DFT results

According to RPA@r2SCAN, GaVO4 (I-4) (remark: doubtful: it includes the strain energy of another functional's geometry) has a formation energy from the elements of -2.1 eV per atom.
According to DFT-LDA, full-Heusler TiFe2Ge (remark: without LO-TO splitting) has a highest-frequency Γ mode without LO–TO splitting of 309 cm^-1.
At the HSE06+D3(BJ) level, trigonal ordered SbSeBr0.25Cl0.75 (P3m1) (under uniaxial strain of -2.4% in the [1-100] direction) shows a calculated VBM–CBM gap of 1.5 eV.
According to r2SCAN meta-GGA, La4AlPt3Ge4 (C2) has a near-Fermi-level density of states (DOS, window half-width ≈ 0.4 eV) of 0.596 states/eV per atom, a frequency of the highest optical mode at Γ in the computed cell of 351.9 cm^-1 and a mixing energy relative to LaAlGe and LaPtGe in the I41md structure of 11.94 meV per atom.
At the HSEsol level, orthorhombic ordered MoSn1.5Ge0.5 (Fmm2) shows a V/N of 19 Å³ per atom.
According to LDA+U, rhombohedral Co3IrSb4Te4 (R3) (remark: doubtful: the gap is so narrow that the bands may be inverted) has a hole conductivity effective mass (directional harmonic mean) of 0.250 m₀.
At the SCAN0 level, BeCdGeS2O2 (C2) shows a mixing energy relative to BeCdGeO4 and BeCdGeS4 in the I-4 structure of 42.71 meV per atom.
At the DFT (PBEsol) level, orthorhombic Cu-Al compound Cu5Al3 (Cmmm) (remark: without LO-TO splitting) shows a highest-frequency Γ mode without LO–TO splitting of 361 cm^-1.
According to DFT (PBEsol), trigonal magnesium lanthanum silver phosphide MgLaAgP2 (P3m1) (using the MgLaAuP2 cell parameters) (remark: without LO-TO splitting) has a highest-frequency Γ mode without LO–TO splitting of 320 cm^-1.
At the r2SCAN meta-GGA level, hexagonal Ti-Ir-Ga compound Ti3Ir2Ga3 (P-62m) (remark: doubtful) shows a resistivity ρ at 300 K of 88 μΩ·cm.
At the DFT (PBEsol) level, PdGaAl (F-43m) shows a formation energy from the elements of -0.5 eV per atom.
According to DFT (PBEsol), orthorhombic barium calcium zinc arsenide BaCaZnAs2 (Cmc21) (remark: without LO-TO splitting) has a highest-frequency Γ mode without LO–TO splitting of 248 cm^-1.
At the GW (G₀W₀@HSE06) level, alpha-cristobalite SiO2 (P41212) (+0.5% biaxial strain in the (001) plane) shows a calculated direct band gap of 9.134 eV. In the lab, unstrained SiO2 (P42/mnm) shows an optical gap of 8.75 eV (single crystal, 290 K, optical absorption threshold).
According to SOGGA11, SnO2 (C2/m) has a one-third of the trace of the high-frequency dielectric tensor of 3.486 and a polarization-averaged long-wavelength refractive index of 1.867. When SnO2 (P42/mnm) is measured, the refractive index is 1.997 (at 589 nm). When SnO2 (rutile, P42/mnm) is measured, the electronic permittivity is 4.
At the GW (G₀W₀@r2SCAN) level, trigonal ordered Hf0.5Ti0.5SnC2 (P3m1) ((11-20) in-plane biaxial strain of -2%) shows a calculated direct band gap of 1.797 eV.
According to PET-MAD-S 1.6 (machine-learned potential), tetragonal GeSi2 (I41/amd) (under an applied pressure of 0.5 GPa) has a directionally averaged lattice thermal conductivity κ_L at 300 K of 66.74 W/(m K), a κ_L (⊥ c, 300 K) of 77.47 W/(m K), a lattice contribution to the c-axis thermal conductivity at 300 K of 45.28 W/(m K) and an average κ_L at 300 K (isotopically pure) of 77.92 W/(m K).